First-principles data

Calculations on I₂BrF (space group C2/m) with PBEsol+D3 (remark: doubtful: it relaxed to a cell whose proportions differ from the given one's by over 8%) yield a mean electron effective mass of 0.39 m_e.
Calculations on CaLiN (space group P4₂/mmc) with PBEsol yield a mean electron effective mass of 0.28 m_e.
Calculations on Zr2MoCN (space group C2) with HSE06 yield a density of states within about 0.2 eV of the Fermi level of 0.238 states/eV per atom.
With HSE06+D3(BJ), we obtain for PoTeSe₄ (space group C2) a calculated band gap of 0.97 eV.
With PET-MAD-S 1.6+D3(BJ) (machine-learned potential), we obtain for Ag₂TeBr₆ (space group R3̄) a volume of 29.2 Å³/atom.
With LDA, we obtain for ordered In₀.₅Al₀.₅P₀.₂₅As₀.₇₅ (space group R3m) (under +3.38% shear between [11̄00] and [112̄0]) an energy relative to the unstrained cell of 3.402 meV/atom and a shear stress of 1.317 GPa.
Calculations on NbSnPb₂O₆ (space group R3m) with SOGGA yield a density of states within about 0.2 eV of the Fermi level of 0.284 states/eV per atom.
With PBEsol, we obtain for ordered Cu₂HgSi₀.₅Ge₀.₅S₄ (space group Pm) a lowest optical phonon at the zone centre (negative if imaginary) of 32.95 cm⁻¹.
With LDA, we obtain for Al₃Cu₂ (space group P3̄m1) a density of states within about 0.2 eV of the Fermi level of 0.242 states/eV per atom.
Calculations on CuAt (space group F4̄3m) with r2SCAN yield a density of 7.472 g/cm³, a mean distance to the nearest neighbour of 2.703 Å, a lattice constant a of 6.242 Å and a mean distance from the Cu site to its 4 nearest neighbours of 2.703 Å.
Calculations on PtLaSb (space group F4̄3m) with r2SCAN yield a hole mass (harmonic mean over directions) of 0.069 m_e, a shear modulus (Hill average) of 27.58 GPa, a Young's modulus (Hill average) of 75.23 GPa, an elastic constant C11 of 161.5 GPa and an elastic constant C12 of 57.53 GPa.
Calculations on TeSe₂ (space group C2) with SG4 (remark: doubtful: it includes the strain energy of another functional's geometry) yield a formation energy of 0.04 eV/atom.
Calculations on Ba2CaO3 (space group C2/c) (+3.6% shear strain between [001] and [010]) with PET-OMAD-S+D3(BJ) (machine-learned potential) yield an energy relative to the unstrained cell of 2.027 meV/atom and a shear stress of 0.966 GPa.
With LDA, we obtain for ScNa₂SbSe₄ (space group P2/m) a volume of 23.0 Å³/atom.
With HSE06, we obtain for ordered Mg₀.₇₅Cd₀.₂₅S₀.₂₅Se₀.₂₅Te₀.₅ (space group Cm) (under 1 GPa) a calculated band gap of 2.42 eV.
With PBEsol, we obtain for ordered Zn₁.₅Cd₀.₅OS (space group C2) ((001) in-plane biaxial strain of +3%) a lowest optical phonon at the zone centre (negative if imaginary) of 77.72 cm⁻¹.
With LDA, we obtain for ordered In₀.₈Al₀.₂P₀.₂As₀.₈ (space group R3m) (-3% strain applied along the [112̄0] axis) a volume of 25.5 Å³/atom.
With LDA, we obtain for K₄H₃Br (space group Pmmm) a formation energy of -0.69 eV/atom.
Calculations on ordered Hf₀.₂₅Ti₀.₇₅TaGe (space group I4mm) with PBEsol yield a density of states within about 0.4 eV of the Fermi level of 0.552 states/eV per atom, a highest zone-centre vibration of the computed cell of 266.7 cm⁻¹ and an energy of mixing from HfTaGe and TiTaGe in the P4/nmm structure of 8.856 meV/atom.
With r2SCAN, we obtain for ZnRh₂Ru (space group Cmmm) a bulk modulus of 247 GPa.
Calculations on Pt₂Ta (space group Immm) (under 6 GPa) with MACE-MPA-0 (machine-learned potential) yield a volume of 15.9 Å³/atom. As measured, Pt2Ta (Cmcm) at ambient pressure has a volume of 15.90 Å³/atom (diffraction).
With HSE06, we obtain for Zn₂CdSe₂S (space group Cc) a highest zone-centre vibration of the computed cell of 300.2 cm⁻¹ and an energy of mixing from CdZn2Se3 and CdZn2S3 in the Cc structure of 1.344 meV/atom.
With PBEsol, we obtain for ordered PdTeSe₀.₅S₀.₅ (space group Pm) (remark: without LO-TO splitting) a highest zone-center phonon frequency of 242 cm-1.
Calculations on iridium monosilicide (IrSi) (space group P4/nmm) with HSE06 yield a formation energy of -0.58 eV/atom. When IrSi (Pnma) is measured, the formation enthalpy is -127.6 kJ/mol, or -0.6612 eV/atom (powder, high-temperature mixing calorimetry).